Calculated properties

Calculations on Zr2YTe3 (P-62m, hexagonal) with r2SCAN+rVV10 yield a mean atomic volume of 26 A^3/atom. Calculations on NbAuSe4 (C2/m, monoclinic) with r2SCAN+rVV10 yield a mean atomic volume of 24 A^3/atom. Calculations on MnSr3AsF5 (R-3m, rhombohedral) with r2SCAN+U yield a mass density of 4.47 g/cm^3 and an energy above the convex hull of competing phases of 31 meV atom⁻¹. Calculations on VIn2AsSe6 (P2/c, monoclinic) with r2SCAN+rVV10 yield a mean atomic volume of 25 A^3/atom. Calculations on PbO2 (Fm-3m, cubic) with r2SCAN+rVV10 yield a mean atomic volume of 12 A^3/atom. In experiments on PbO2 (P42/mnm), the volume is 13.87 Å³/atom (diffraction). With r2SCAN+rVV10, we obtain for Mn10C2N3 (I41md) a formation energy per atom of -0.3 eV/atom. With r²SCAN, we obtain for Ba3MgMn6Cu2As6Te2 (Imm2) a mean atomic volume of 24 A^3/atom. Calculations on BaTiAs2 (Cccm) with r²SCAN yield a formation energy per atom of -1.0 eV/atom. Calculations on VMnO3 (Pnma, orthorhombic) with r2SCAN+U yield a bulk modulus B of 107 GPa. Calculations on VMn4O10 (P42/mnm, tetragonal) with r2SCAN+U yield a calculated VBM–CBM gap of 0.4 eV. Calculations on Mn2CaGe2H(001) surface (P4/mmm, tetragonal) with r²SCAN yield a surface energy γ of 1.1 J m⁻². With HSE, we obtain for Sr2As3O9I (P-3, trigonal) a calculated VBM–CBM gap of 3.8 eV. With r²SCAN, we obtain for Ni3FeGe4(11-20) surface (R3, rhombohedral) a surface energy γ of 0.8 J m⁻². Calculations on CaF2-type Al2Pt(110) surface with r²SCAN yield a work function Φ of 4.6 eV. Calculations on Ga2Rh2La(101) surface (P4/nmm, tetragonal) with r²SCAN yield a surface energy γ of 1.4 J m⁻². Calculations on CoSbF6 (P-3) with r2SCAN+U+rVV10 yield a mass density of 4.35 g/cm^3 and an energy above the convex hull of competing phases of 54 meV atom⁻¹. With r²SCAN, we obtain for Y2SbTe2(010) surface (Ibam, orthorhombic) a surface energy γ of 0.5 J m⁻². With r2SCAN+rVV10, we obtain for MnSb2Se5 (P21/m, monoclinic) a magnetic moment of 0.0 Bohr magnetons per atom. With r2SCAN+U, we obtain for monoclinic WO2 (P21/c, monoclinic) a bulk modulus B of 238 GPa. Calculations on Mn4BaF12 (P4/mmm, tetragonal) with a search for other structures (r2SCAN, from learned potentials' guesses) yield a relative energy of the lowest competing CSP structure (this crystal = 0) of 0.0 meV atom⁻¹. With r2SCAN+U, we obtain for OsCr2KO6 (P6322, hexagonal) a bulk modulus B of 59 GPa. With r²SCAN, we obtain for HfCa4As4 (C2/m, monoclinic) a mass density of 4.54 g/cm^3, an energy above the convex hull of competing phases of 110 meV atom⁻¹, an atomization energy per atom of 4.17 eV/atom and a DOS(E_F) of 0.02 per eV per atom. With r2SCAN+rVV10, we obtain for SnSc2Se5 (C2/m, monoclinic) a calculated smallest direct band-gap energy E_g,dir of 0.42 eV. With r²SCAN, we obtain for FeLi2Ge (F-43m, cubic) a mean atomic volume of 13 A^3/atom. With diffusion Monte Carlo on cohesion (with LDA's fixed nodes), we obtain for Be3N2 (Ia-3, cubic) a DMC atomization energy per atom of 5.14 eV/atom. With r²SCAN, we obtain for Pd3Ni2 (P4/nmm, tetragonal) a formation energy per atom of 0.0 eV/atom. Calculations on HfNiBi2O6 (R3, rhombohedral) with r2SCAN+U+rVV10 yield a magnetic moment of 0.0 Bohr magnetons per atom. With r2SCAN+rVV10, we obtain for BAsO4 (Cc, monoclinic) a mean atomic volume of 12 A^3/atom. In experiments on BAsO4 (P3121), the volume is 10.25 Å³/atom (diffraction). With r²SCAN, we obtain for U3N5 (P63/mmc, hexagonal) a mean atomic volume of 13 A^3/atom. With r2SCAN+U, we obtain for Ti4Fe7O18 (P3, trigonal) a mean atomic volume of 11 A^3/atom. Calculations on GaPt(210) surface (P213, cubic) with r²SCAN yield a work function Φ of 4.8 eV. Calculations on Fe6C (C2/m, monoclinic) with r²SCAN yield a mean atomic volume of 11 A^3/atom.